{"formula": "triclinic Ta₂MnSe₄", "sg": "P-1", "case": "Mo(Mn) defect, substitution level 1/4", "xc": "r²SCAN", "N(E) within ~0.4 eV of E_F [states/eV per atom]": 0.314, "spin polarization near E_F [%]": -5.48, "total magnetic moment per cell [μ_B]": 2.217, "highest spin magnetic moment among all atomic sites [μ_B]": 4.351}
{"formula": "tetragonal TiPt₂Al", "sg": "P4/mmm", "xc": "r²SCAN", "average volume per atom [Å3/atom]": 14.8}
{"formula": "monoclinic HfTaS₃Se", "sg": "Pm", "case": "nanosheet, 2-layer slab", "xc": "HSEsol", "computed band gap [eV]": 0.00}
{"formula": "hexagonal Rb₂KAs", "sg": "P6₃/mmc", "case": "P(As) defect, substitution level 1/8", "xc": "r²SCAN", "cell length a [Å]": 5.870, "length of lattice vector c [Å]": 10.83, "mean dopant-site bond length (CN = 11) [Å]": 3.651, "ΔV/V (per-atom volumes) [%]": -0.727}
{"formula": "orthorhombic K₂BaCuN₆O₁₂", "sg": "Fmmm", "case": "neutral V(N) defect (site 2 of 3), calculated in a cell of 44 atoms", "xc": "r²SCAN", "total magnetic moment per cell [μ_B]": 3, "highest spin magnetic moment among all atomic sites [μ_B]": 0.552}
{"formula": "TiMnRuAl", "sg": "F-43m", "case": "Co substituting for Mn, 1 in 8", "xc": "r²SCAN+rVV10", "remark": "doubtful", "N(E) within ~0.4 eV of E_F [states/eV per atom]": 0.676, "spin polarization near E_F [%]": -44.53, "total magnetic moment per cell [μ_B]": 16.41, "highest spin magnetic moment among all atomic sites [μ_B]": 3.332}
{"formula": "triclinic Ag₃As₂O₈", "sg": "P-1", "case": "neutral V(O) defect (site 4 of 4), calculated in a cell of 26 atoms", "xc": "HISS", "N(E) within ~0.4 eV of E_F [states/eV per atom]": 0.133}
{"formula": "TiO2-II", "sg": "Pbcn", "xc": "rev-vdW-DF2", "computed maximum gap around the Fermi energy [eV]": 2.629, "computed ε(lowest unoccupied) − ε(highest occupied) [eV]": 2.629, "observed": "TiO2 (Pbcn): band gap = 3.18 eV (powder, nanostructure, valence-loss EELS and UV-VIS diffuse reflectance)"}
{"formula": "WC-type niobium mononitride", "sg": "P-6m2", "xc": "LAK", "N(E) within ~0.4 eV of E_F [states/eV per atom]": 0.106}
{"formula": "rhombohedral Bi₂Se₂Te", "sg": "R3m", "case": "nanosheet, layer number N = 1", "xc": "PET-OMat-S+D3(BJ) (machine-learned potential)", "ΔE_f [eV atom⁻¹]": -0.27}
{"formula": "monoclinic La₂Ir₂Ni", "sg": "C2/m", "case": "neutral V(Ir) defect, calculated in a cell of 30 atoms", "xc": "GGA-PBEsol", "N(E) within ~0.4 eV of E_F [states/eV per atom]": 0.710}
{"formula": "rhombohedral V₆Au", "sg": "R-3", "xc": "r²SCAN", "cell length a [Å]": 11.22, "length of lattice vector c [Å]": 2.657, "mass density [g/cm3]": 8.645, "avg. NN distance r_NN [Å]": 2.505, "shortest nearest-neighbor distance [Å]": 2.479}